Calculated properties

| Compound | Symmetry | System | experiment | Functional | Remark | Result |
|---|---|---|---|---|---|---|
| CaPtGa6 | P4/mmm, #123 | - | - | PBEsol | - | energy of formation -0.48 eV per atom |
| Cd4SnSe5 | I4/mmm, #139 | uniaxial ε_[110] = +1.5%, ε_⊥ = 0 | - | PBEsol | - | density of states within about 0.2 eV of the Fermi level 0.169 states/eV per atom; energy relative to the unstrained cell 1.546 meV/atom; uniaxial stress, positive in tension 1.648 GPa |
| In3Ga2N2Sb3 | C2, #5 | - | - | r2SCAN | - | energy of formation -0.08 eV per atom |
| VPt8 | I4/mmm, #139 | - | - | PET-OMat-S (machine-learned potential) | - | shear modulus (Hill average) 71.53 GPa; Young's modulus (Hill average) 195.3 GPa; elastic constant C11 340.4 GPa; elastic constant C12 164.4 GPa; elastic constant C13 214.4 GPa; elastic constant C33 300.6 GPa |
| Ti4Mn2Rh4Au2Al3Ga | Fmm2, #42 | ε_[010] = +1.5%, uniaxial | - | r2SCAN | - | longest distance from Al to its first shell of neighbours 3.309 Å; mean transverse strain -0.477 % |
| Mg4Hg2STe5 | P3m1, #156 | at a pressure of 1 GPa | - | r2SCAN | - | calculated band gap 0.00 eV |
| IrCo5Ag2 | Amm2 | -0.5% uniaxial strain along [001] | - | HISS | - | calculated band gap 0.00 eV |
| Co3Ru2 | P4/mmm | - | - | BEEF-vdW | - | density of states within about 0.2 eV of the Fermi level 1.359 states/eV per atom; spin polarisation near the Fermi level -23.16 %; largest spin moment on one atom 1.768 μB |
| Ag2AlGaO4 | P2/m, #10 | - | - | PBEsol | doubtful | hole mass (harmonic mean over directions) 0.734 m_e |
| K5HF4 | R-3m | - | - | HSE06 | - | calculated band gap 4.59 eV |
| BaHfN2O8 | P-3, #147 | - | - | HSE06 | doubtful | mean electron mass 3.08 electron masses |
| TaV7 | I4/mmm, #139 | at a pressure of 8 GPa | - | r2SCAN | - | density of states within about 0.2 eV of the Fermi level 1.604 states/eV per atom |
| trirutile WV2O6 | - | ε_[100] = -1.5%, uniaxial | unstrained WV2O6 (P42/mnm): volume = 10.54 Å³/atom (diffraction) | PET-OMat-S (machine-learned potential) | - | volume 11.2 Å³ per atom |
| Fe2PdPt6 | C2/m | - | - | HISS | - | calculated band gap 0.00 eV |
| ordered Ir2Si0.5Ge0.5 | Pmn2_1, #31 | - | - | r2SCAN | - | elastic Debye temperature 343.3 K |
| HfWN2 | P-6 | - | - | PBEsol | - | volume 11.3 Å³ per atom |
| Ca2ScBiO6 | R-3, #148 | - | - | HSEsol | - | calculated smallest direct gap 4.167 eV |
| C4H4Cl2 | P-1 | - | - | r2SCAN+D4 | - | mean electron mass 1.43 electron masses |
| InGaAl3Sb5 | Cm | - | - | PET-OMat-S+D3(BJ) (machine-learned potential) | - | shear modulus (Hill average) 25.51 GPa; Young's modulus (Hill average) 65.48 GPa; Poisson's ratio (Hill average) 0.283; Vickers hardness (empirical estimate) 3.852 GPa; longitudinal speed of sound in a polycrystal 4.186 km/s; transverse speed of sound in a polycrystal 2.301 km/s |
| Au2GaPb2 | Cmc2_1, #36 | - | - | r2SCAN | - | energy of formation -0.08 eV per atom |
| Ga2TeSe | P3m1 | - | - | BEEF-vdW | - | mean electron mass 0.12 electron masses |
| tetragonal SrSnO3 | - | - | - | PBEsol | - | mean electron mass 0.29 electron masses |
| marcasite RhN2 | - | ε_[010] = -0.8%, uniaxial | - | r2SCAN | - | longest distance from N to its first shell of neighbours 1.303 Å; mean transverse strain 0.128 % |
| C15 ZrCo2 | - | - | - | mBEEF | - | density of states within about 0.2 eV of the Fermi level 1.206 states/eV per atom |